DFT results

[hybrid DFT (HSE06)] As7 Ca2 I1 (P2_13): computed bandgap energy = 1.92 eV
[G0W0 with spin-orbit coupling] K6Li5TlBa5Zn6GeF36 (Cm): computed bandgap energy = 6.78 eV
[hybrid DFT (HSE06)] La3PaO7 (Cmcm): computed bandgap energy = 4.69 eV
[hybrid DFT (HSE06)] CsLuO2 (P63/mmc): computed bandgap energy = 4.00 eV
[hybrid DFT (HSE06)] Mn1 O6 Sr2 Ta1 (I4/m): computed bandgap energy = 2.52 eV
[DFT (r2SCAN)] Al2 Co1 Mo3 Ti2 (C2/m): computed bandgap energy = 0.00 eV
[an optimally tuned hybrid with spin-orbit coupling] Ruddlesden-Popper Sr2TiO4 (I4/mmm): computed bandgap energy = 4.04 eV; vs experiment: band gap 3.25 eV (powder, photoelectrochemical photocurrent spectrum)
[r2SCANh] La16Ir15SbO48 (P-1): computed bandgap energy = 1.52 eV